According to hybrid DFT (HSE06), ZrMgN2 in R-3m has a formation energy of -1.48 eV per atom.

According to r2SCAN+DMFT at 600 K with no U on the anions, paramagnetic, at long wavelengths, V4Nb5O12 in Pmn21 (double counting: following, bands: r2scan, kelvin: 600, wavelength: 633) has a long-wave refractive index by DMFT of 3.17.

According to AMSET without the carriers' screening of phonons (r2SCAN's bands fitted to HSE06's, with spin-orbit coupling), Sn3RhCo3Ge3Te6 in R-3 (temperature: 300, bands: hse06, carriers: electrons, doping: 19) has a mobility of electrons at 300 K by AMSET of 53 cm²/(V s), a mobility of electrons at 300 K by AMSET along the second-best axis of 55 cm²/(V s), a share of polar phonons in the pure crystal's scattering of electrons at 300 K of 87 %, a rate at which polar phonons scatter electrons in the pure crystal at 300 K of 25.1 per ps, a mobility with 10¹⁹ electrons per cm³ at 300 K by AMSET of 39 cm²/(V s) and a conductivity with 10¹⁹ electrons per cm³ at 300 K by AMSET of 62 S/cm.

According to DFT (r2SCAN), Al6Ni5O14 in Pmma has a shear modulus of 110 GPa and a Young's modulus of 281 GPa.

According to r2SCAN+rVV10, SnBi2S4 in P63mc has a volume of 25.7 Å³ per atom.

At the DFT (r2SCAN) level, Tc2Y in C2/c shows a magnetic moment of 0.00 μB per atom.

At the DFT-PBEsol level, the (0001) facet of Ni2SrGe in P63/mmc (alternative termination, non-spin-polarized) shows a surface energy of 1.04 J/m².

According to DFT-PBEsol, Os4Zr3Sc in Im-3m has a shear modulus of 107 GPa and a Young's modulus of 275 GPa.

According to evGW0, chalcopyrite ZnGeN2 has a calculated band gap of 3.36 eV. Measurements on ZnGeN2 (Pna21) find a band gap of 3.2 eV (powder, diffuse reflectance at room temperature).

At the hybrid DFT (HSE06) level, VNbTe2Cl6O2F8 in Cm shows a calculated least direct gap of 4.03 eV and a calculated band gap with spin-orbit coupling of 4.00 eV.

According to DFT (r2SCAN), Sn2Ca6NF in Fm-3m has a formation energy of -1.44 eV per atom.

According to DFT (r2SCAN), Bi13O20 in I23 has a density of 9.17 g/cm³, an energy above competing phases of 24 meV/atom and a cohesive energy of 3.87 eV/atom.

At the r2SCAN, for the best-conducting or the mean polarisation level, rock-salt ScO shows an energy of the lowest plasmon for the best-conducting or the mean polarisation of 4.16 eV.

According to r2SCAN's bands fitted to HSE06's (with spin-orbit coupling), Y3NTe3 in P21/c has a band gap of the bands used, in HSE06 with spin-orbit coupling of 1.60 eV.

According to r2SCAN+rVV10, ordered W0.5Mo0.5Se1.5S0.5 in Pmn21 has a density of 7.58 g/cm³ and a cohesive energy of 5.01 eV/atom.

According to DFT (r2SCAN), CuAg2Zn3 in P4/mmm has a spin polarisation of the current, negative for the minority spin of 0.00 %, a lowest plasma frequency of any direction of 8.53 eV, a highest plasma frequency of any direction of 8.74 eV, a resistivity times mean free path of 8.9 10⁻¹⁶ Ω m², a resistivity times mean free path, along the best axis of 8.5 10⁻¹⁶ Ω m² and a resistivity times mean free path, along the worst axis of 9.9 10⁻¹⁶ Ω m².

According to r2SCAN+rVV10, ZrSc2NaO2N2 in R-3m has a least plasma energy over polarisations of 0.31 eV, a ratio of the second-greatest to the greatest of the three principal plasma energies of 1, a share of sunlight that a flat surface absorbs of 55 %, a transmittance of daylight through a film 10 nm thick of 53 %, a plasmonic quality −ε1/ε2 at 633 nm of 0.00 and a reflectance at 633 nm of 31 %.

According to Boltzmann equation in PBEsol, monoclinic TaLaO4 (temperature: 600) has a mean lattice thermal conductivity at 600 K by the Boltzmann equation in PBEsol of 1.84 W/(m K), a lattice thermal conductivity in its worst direction at 600 K by the Boltzmann equation in PBEsol of 1.37 W/(m K), a ratio of the best direction's lattice thermal conductivity to the worst's at 600 K by the Boltzmann equation in PBEsol of 1.82, a mean width of the phonons, as a share of their frequency, at 600 K by the Boltzmann equation in PBEsol of 6.30 % and a share of the lattice thermal conductivity that is tunnelling between modes at 600 K by the Boltzmann equation in PBEsol of 41.00 %.

At the DFT (r2SCAN) level, stannite ZnCu2SiTe4 (temperature: 300) shows a lattice thermal conductivity in its best direction at 300 K by the Boltzmann equation in r2SCAN of 9.23 W/(m K), a mean lattice thermal conductivity with one isotope of each element at 300 K by the Boltzmann equation in r2SCAN of 8.82 W/(m K), a share of the heat-carrying phonons' scattering that is by four-phonon collisions at 300 K by the Boltzmann equation in r2SCAN of 15.2 %, a free path beyond which half of the heat is carried at 300 K by the Boltzmann equation in r2SCAN of 141.9 nm, a lattice thermal conductivity along a at 300 K by the Boltzmann equation in r2SCAN of 9.23 W/(m K) and a lattice thermal conductivity along b at 300 K by the Boltzmann equation in r2SCAN of 9.23 W/(m K).

At the r2SCAN+rVV10 level, BaKrF8 in P422 shows a density of 4.42 g/cm³, an energy above competing phases of 304 meV/atom and a cohesive energy of 1.95 eV/atom.

At the DFT (r2SCAN) level, the (0 1 0) facet of triclinic WO3 shows a surface energy of 0.65 J/m².

At the r2SCAN, from the optical spectrum level, Pd3PtZn4 in I4/mmm shows a plasma energy of the free electrons of 7.15 eV.

At the r2SCAN+rVV10 level, InSn4Sb7 in P3m1 shows a ratio of the second-greatest to the greatest of the three principal plasma energies of 1, a share of sunlight that a flat surface absorbs of 53 %, a transmittance of daylight through a film 10 nm thick of 21 %, a plasmonic quality −ε1/ε2 at 633 nm of 0.00, a reflectance at 633 nm of 47 % and a contrast of the reflectance between polarisations at 633 nm of 5 points.

At the strained cells' stresses (r2SCAN+rVV10) level, Au2Ag2SiSe4 in C2 (temperature: 900, bands: hse06, carriers: holes, doping: 19) shows a longitudinal modulus, as AMSET was given it of 59 GPa.

At the DFT (r2SCAN) level, SrBeSiO7B2 in R3 shows an electronic permittivity of 2.45, a lowest optical vibration at Γ of -47 cm⁻¹ and a highest vibration at Γ, with the longitudinal shift of 1453 cm⁻¹.

At the DFT (r2SCAN) level, the (0 0 1) facet of VCu2AgSe4 in P-42m shows an ionization energy of 4.31 eV.

According to r2SCAN+rVV10, the (1 0 0) facet of BF6P in P212121 has an ionization energy of 8.26 eV.

At the r2SCAN's bands fitted to HSE06's (with spin-orbit coupling) level, TiCu2Se3 in Pmmn (temperature: 600, bands: hse06, carriers: holes, doping: 19) shows a band gap of the bands used, in HSE06 with spin-orbit coupling of 1.56 eV.

According to DFT (r2SCAN), NaS2 in I-42d has an electronic permittivity by r2SCAN of 4.39.

According to DFT (r2SCAN), thortveitite (Sc2Si2O7) has a density of 3.39 g/cm³, an energy above competing phases of -31 meV/atom and a cohesive energy of 6.83 eV/atom. Experimentally, Sc2Si2O7 (C2/m) has a density of 3.39 g/cm³.

According to DFT (r2SCAN), ZnBeSb4 in P41 has a bulk modulus of 48 GPa.

At the DFT (r2SCAN) level, SnTiHfO6 in P21/c (temperature: 300) shows a lattice thermal conductivity in its best direction at 300 K by the Boltzmann equation in r2SCAN of 5.94 W/(m K), a mean lattice thermal conductivity with one isotope of each element at 300 K by the Boltzmann equation in r2SCAN of 5.39 W/(m K), a share of the heat-carrying phonons' scattering that is by four-phonon collisions at 300 K by the Boltzmann equation in r2SCAN of 3.0 %, a free path beyond which half of the heat is carried at 300 K by the Boltzmann equation in r2SCAN of 65.6 nm, a lattice thermal conductivity along a at 300 K by the Boltzmann equation in r2SCAN of 4.32 W/(m K) and a lattice thermal conductivity along b at 300 K by the Boltzmann equation in r2SCAN of 5.84 W/(m K).